Simulation summary

compound	symmetry	case	functional	remark	result	experiment
Pb₂RbCl₅	P2₁/c	-	r2SCAN+rVV10	-	mean atomic volume 27.7 Å³ per atom	-
hcp Tl	-	-	revPBE	-	unit cell dimension a 3.655 Å; unit cell dimension c 5.704 Å	a = 3.46 Å (hex)
dolomite CaMgC₂O₆	-	-	HSE06+D3	-	formation energy -2.30 eV per atom	formation enthalpy -557.29 kcal/mol (298 K)
K2SiO3	P21/c	-	PBE+D3	-	formation energy -2.41 eV per atom	K2SiO3 (phase not stated): formation enthalpy -357.1 kcal/mol (single crystal, 298 K)
Pb₂Nb₂O₁₅Se₄	C2/c	structure relaxed at the r²SCAN level	LC-ωPBE	-	calculated band gap 8.94 eV	Pb2Nb2O15Se4 (monoclinic): band gap 3.15 eV
SmNaP₂S₆	P2₁/c	-	r2SCAN meta-GGA	-	mean atomic volume 22.3 Å³ per atom	volume 21.80 Å³/atom (diffraction)
Lu₇CsSe₁₁	Cmce	-	r2SCANh	-	mean atomic volume 28.6 Å³ per atom	volume 28.19 Å³/atom (293 K, diffraction)
1T-ZrS₂	-	-	revTPSS	it relaxed far from the starting structure	mean atomic volume 29.3 Å³ per atom	-
Al₂BeO₄	Pnma	-	PBEsol, at 300 K with vibrations, on the crystal relaxed again in that	-	mean atomic volume 8.3 Å³ per atom	volume 8.14 Å³/atom (diffraction)
D022 TiAl3	I4/mmm	on the r2SCAN structure	RPA	from hcp Ti	formation energy -0.40 eV per atom	formation enthalpy -34 kcal/mol, or -0.369 eV/atom
monoclinic EuPO₄	-	-	HSEsol	-	magnetic moment per atom 1.00 Bohr magnetons per atom	-
demicheleite-(Br) (BiSBr)	Pnma	-	r2SCANh	-	calculated band gap 2.91 eV	band gap 1.88 eV (SbSI type)
BiPS₄	Ibca	based on the r²SCAN-rVV10 crystal structure	G₀W₀@HSE06	-	calculated minimum direct band gap 2.66 eV	-
Ca₄LaO₁₀B₃	Cm	-	r2SCAN meta-GGA	-	stiffness matrix element C33 160 GPa; stiffness matrix element C44 33.3 GPa; stiffness matrix element C66 49.0 GPa	-
Sr2SnS3F2	Pnma	-	PBE+D3	-	formation energy -2.26 eV per atom	-
KOH	P21/c	-	r2SCAN+rVV10	-	mean atomic volume 13.2 Å³ per atom	volume 14.04 Å³/atom (diffraction)